First-principles data

Q: What does RPBE give for Zn4Sn2SiGeO12 (space group R3) (remark: doubtful: it includes the strain energy of another functional's geometry)?
A: The formation energy is -1.44 eV/atom.

Q: What does r²SCAN give for LiCo6P4 (space group P-6m2)?
A: The mass density is 6.696 g/cm3, the ⟨dNN⟩ is 2.234 angstrom, the unit cell dimension a is 6.468 angstrom, the cell parameter along the c axis is 3.316 angstrom and the mean bond length between the Li site and its 12 nearest neighbours is 2.713 angstrom.

Task: estimate the RPBE result for hexagonal Pd2Ge ((0001)-plane biaxial strain: +3%).
Answer: electronic density of states near the Fermi level (within about 0.2 eV) 0.241 states/eV per atom

Q: What does GGA-PBE give for Ti2Ni2AlP (space group R3m)?
A: The mass density is 5.104 g/cm3, the ⟨dNN⟩ is 2.392 angstrom, the unit cell dimension a is 3.958 angstrom, the cell parameter along the c axis is 19.50 angstrom and the mean bond length between the Ni site and its 8 nearest neighbours is 2.429 angstrom.

Task: estimate the GGA-PBEsol result for a 2D sheet of Bi4SSe5.
Answer: formation energy -0.35 eV/atom

Q: What does r²SCAN give for NbW (space group I41/amd)?
A: The electronic density of states near the Fermi level (within about 0.4 eV) is 0.671 states/eV per atom.

Q: What does PBEsol+U give for TiSiO4 (space group F-43m)?
A: The calculated bandgap is 4.32 eV.

Q: What does r²SCAN give for Ag2InGaTe4 (space group I-4)?
A: The volume per atom is 32.4 Å³ per atom.

Task: estimate the PBE+D3(BJ) result for TlSbO2 (space group P4mm) (-2.25% biaxial strain in the (001) plane, other dimensions held) (remark: without LO-TO splitting).
Answer: highest phonon wavenumber at q = 0 (without LO–TO splitting) 505 cm⁻¹

Q: What does GGA-PBEsol give for Li7SbO6 (space group R3) (sheared by +2.4% between the [1-100] and [11-20] axes)?
A: The strain energy Es is 0.826 meV per atom and the σ_shear is 1.209 GPa.

Q: What does WC give for a 2D sheet of GeBiSbS4 (remark: doubtful)?
A: The ionisation energy is 5.19 eV.

Task: estimate the GGA-PBEsol result for TaSbO5 (space group Pm) ((001)-plane biaxial strain: -4.5%).
Answer: minimum optical phonon frequency ω_min at the Γ point (imaginary modes negative) 83.87 cm⁻¹, average high-frequency dielectric constant 4.680 and polarization-averaged long-wavelength refractive index 2.163

Task: estimate the GGA-PBEsol result for orthorhombic indium monosulfide.
Answer: minimum optical phonon frequency ω_min at the Γ point (imaginary modes negative) 40.97 cm⁻¹

Task: estimate the rev-vdW-DF2 result for SbBN2 (space group P-6m2).
Answer: electronic density of states near the Fermi level (within about 0.2 eV) 0.413 states/eV per atom

Q: What does r2SCAN+D3(BJ) give for zinc-blende boron phosphide (space group F-43m)?
A: The volume per atom is 11.5 Å³ per atom.
Measurements on it find a volume of 11.68 Å³/atom (diffraction).

Task: estimate the LDA result for MgSnO2 (space group P4mm) (at 2 GPa).
Answer: calculated bandgap 1.24 eV